- orthorhombic ScPb2NbO6 (space group Amm2, orthorhombic), substitutional N impurity at the O site (next to 1 Nb, 1 Pb and 1 Sc), 16.7% N: BLYP (remark: doubtful: the moment doesn't fit the electron count, so bands are partly filled on this k-mesh) theoretical largest energy gap near the Fermi level 1.956 eV, theoretical gap between the highest occupied and lowest unoccupied levels 0.000 eV [experimental value: undoped ScPb2NbO6 (alloy, Pm-3m): band gap 3.2 eV (optical absorption edge)]
- InGaPAs (space group R3m): HSE06@PBE theoretical largest energy gap near the Fermi level 0.750 eV, theoretical gap between the highest occupied and lowest unoccupied levels 0.750 eV